Simulation summary

Within r²SCAN, a (001)-oriented surface of Sc4Ga2O (I4/mmm) is found to have an adsorption energy of whole H2 in r2SCAN of -0.24 eV.

Within r²SCAN, Sr3HfSn12O16 (P1) is found to have a density of 5.86 g/cm³, an energy above competing phases of 210 meV/atom and a cohesive energy of 4.76 eV/atom.

Within r²SCANh, Ga2SnTe (I-42d) is found to have a net moment of 0.00 μB/atom.

LaNb4O6 (P4/mmm) was studied in r²SCAN, where its elongation of the equilibrium shape equals 1, its flatness of the equilibrium shape equals 1.149, its share of the equilibrium shape on its main form of face equals 32 %, its mean surface energy of the equilibrium shape equals 1.42 J/m², its formation energy of a 5 nm particle equals -2.489 eV per atom and its sphericity of the equilibrium shape equals 0.90.

In the lab, BaZn(CN2)2 (Pbca) shows a volume of 15.29 Å³/atom (293 K, diffraction). BaZn(CN2)2 (Pbca) was studied in r²SCAN+rVV10, where its volume equals 14.9 Å³/atom.

ZnBeSe2 (I-42d) was studied in HSE, where its energy of the cheapest swap of two unlike atoms equals 0.23 eV.

Within r²SCAN+rVV10, elpasolite Cs2NaScCl6 is found to have a bulk modulus of 26 GPa.

Within r²SCAN, CsNaS (P4/nmm) is found to have a shear modulus of 12 GPa and a Young's modulus of 30 GPa.

Ca3MoO6 (P21/c) was studied in the study of doping limits (r²SCAN, against HSE06's band edges), where its p-type doping limit above the valence-band top equals 1.93 eV, its n-type doping limit below the conduction-band bottom equals -0.23 eV and its lower doping limit equals -0.23 eV.

In5As3Se3 (Cm) (carriers: holes) was studied in HSE, where its hole mass in HSE06, in the lightest direction equals 0.23 mₑ, its hole mass in HSE06, in the heaviest direction equals 1.31 mₑ, its assured density-of-states mass of the holes in HSE06 equals 0.63 mₑ, its complexity factor of the holes in HSE06 equals 1.4, its assured complexity factor of the holes in HSE06 equals 1.4 and its least vertical distance from the holes' band to the next, near its edge, in HSE06 equals 0.05 eV.

Within r²SCAN, a (012)-oriented surface of Y2Pd5Ga5 (Pmmm) is found to have a work function of 3.69 eV.

A (102)-oriented surface of ZnSnBi2 (I-42d) was studied in r²SCAN, where its work function equals 4.27 eV.